Calculated properties

Within r2SCAN+rVV10, Ti substituting for Si in K2NiF4-type Ca2SiO4 [I4/mmm] (1 in 5) is found to have a calculated widest gap near the Fermi level of 3.711 eV and a calculated gap between filled and empty levels of 3.711 eV.
Within HSE06, Be substituting for Sn in ilmenite-type ZnSnO3 [R-3] (1 in 8) is found to have a calculated widest gap near the Fermi level of 1.836 eV, a calculated gap between filled and empty levels of 1.261 eV, a net spin moment of the cell of 2 μB and a largest spin moment on one atom of 0.583 μB. As measured, undoped ZnSnO3 (R-3) has a band gap of 3.7 eV (powder, optical absorption).
Within PBE0, Rb4PbBr6 [R-3c, no. 167] is found to have a calculated widest gap near the Fermi level of 5.537 eV and a calculated gap between filled and empty levels of 5.537 eV.
Within HSE06, a Ga_Zr^0 center in LiZrPtGa [F-43m, no. 216] (32-site supercell) is found to have a calculated widest gap near the Fermi level of 0.892 eV and a calculated gap between filled and empty levels of 0.000 eV.